Simulation summary

* Ga2AlN3 (Cm), -0.75% biaxial strain in the (001) plane: MACE-MPA-0 (machine-learned potential) volume per atom 11.2 Å^3/atom
* 14H-silicon carbide, 5 GPa: Vashishta (force field) volume per atom 10.1 Å^3/atom; vs experiment: SiC (P3m1) at ambient pressure: volume 10.35 Å³/atom (diffraction)
* In2GaAlAs4 (R3m): DFT-LDA volume per atom 24.9 Å^3/atom
* tetragonal YSc2InN4 (I4/mmm), [110] axis strained uniaxially by -4.5%: PET-MAD-S 1.6 (machine-learned potential) volume per atom 12.3 Å^3/atom
* SiO2 (Fd-3m), +2.4% uniaxial strain along [001]: Vashishta (force field) volume per atom 17.4 Å^3/atom; vs experiment: unstrained SiO2 (Fd-3m): volume 15.04 Å³/atom (diffraction)
* WMo3S3Se5 (P3m1), +0.8% biaxial strain in the (0001) plane: GFN1-xTB (tight binding) volume per atom 19.1 Å^3/atom
* tetragonal ordered Ba0.5Ca0.5TiO3 (P4/mmm): GGA-PBEsol volume per atom 12.0 Å^3/atom
* rhombohedral chromium(III) selenide: PET-OMat-S (machine-learned potential) volume per atom 20.6 Å^3/atom; vs experiment: volume 19.49 Å³/atom (diffraction)
* trigonal ordered Mg0.25Zn0.75O (P3m1), biaxial ε∥ = -0.5%, (0001) plane: PBEsol+D3 volume per atom 11.6 Å^3/atom
* orthorhombic silver selenide, biaxial ε∥ = -0.75%, (001) plane: PET-MAD-S 1.6 (machine-learned potential) volume per atom 20.0 Å^3/atom; vs experiment: unstrained Ag2Se (P212121): volume 19.86 Å³/atom (290 K, diffraction)
* orthorhombic VSnS4 (Cmmm): GGA-PBE volume per atom 21.5 Å^3/atom
* rhombohedral NaCu4Bi2 (R-3m): MACE-MPA-0 (machine-learned potential) (remark: doubtful: it relaxed to a cell whose proportions differ from the given one's by over 8%) volume per atom 21.5 Å^3/atom